Within r²SCAN+rVV10, Ta2Se (P4/nmm) is found to have a ΔEf of -0.54 eV/atom.

Within DFT-r2SCAN, RbAuBr4 (P21/c) is found to have a ΔEf of -0.88 eV/atom. In the lab, it shows a formation enthalpy of -497.5 kJ/mol (isoperibol solution calorimetry).

Within DFT-r2SCAN, CsSc5S8 (C2/m) is found to have a ΔEf of -2.17 eV/atom.

Within DFT-r2SCAN, cubic SrTaO3 is found to have a ΔEf of -3.12 eV/atom.

W3CP (Cmcm, #63) was studied in DFT-r2SCAN, where its ΔEf equals 0.03 eV/atom.

Zn2AlF7 (I4/mmm, #139) was studied in DFT-r2SCAN, where its ΔEf equals -2.97 eV/atom.

Within r²SCAN+U, Mg7NiO8 (P4/mmm) is found to have a ΔEf of -2.83 eV/atom.

Within DFT-r2SCAN, Fe(CN)2 (P4_2/mnm, #136) is found to have a ΔEf of 0.40 eV/atom.

Sm3Bi2 (I4/mmm, #139) was studied in DFT-r2SCAN, where its ΔEf equals -0.96 eV/atom.

Within r²SCANh, GaTeI (Pnnm, #58) is found to have a ΔEf of -0.55 eV/atom.

Within r²SCAN+U, Cr2V2O7 (P-1, #2) is found to have a ΔEf of -2.41 eV/atom.

NaAcO2 (R-3m) was studied in DFT-r2SCAN, where its ΔEf equals -2.73 eV/atom.